Computed values

As3 In8 P4 Sb1 [P3m1] / GFN1-xTB (tight binding) / volume per atom: 27.9 A^3/atom
Hf4 Ir3 Pt4 Rh1 Zn4 [P-43m] / MACE-MPA-0 (machine-learned potential) / heat of formation: -0.79 eV per atom
rock-salt CoO, +1.6% (110) biaxial strain, out-of-plane dimension fixed / SOGGA (remark: not the ground state) / electronic DOS in a window of about ±0.2 eV centered on the Fermi energy: 1.945 states/eV per atom / mean Fermi velocity ⟨vF⟩: 1.217 10⁵ m/s / DOS spin polarization near EF: -74.47 % / largest atomic spin magnetic moment: 2.502 μB / strain energy Es: 3.971 meV per atom / average in-plane normal stress (+ tensile, − compressive): 4.702 GPa; vs experiment: unstrained CoO (Fm-3m): ordered moment 3.8 μB (for Co, bulk)
BaTiSe3 [P3m1] / PBE0 / theoretical smallest direct gap: 1.982 eV; vs experiment: BaTiSe3 (P31c): band gap 0.2 eV (lowest absorption edge in polarised infrared transmission)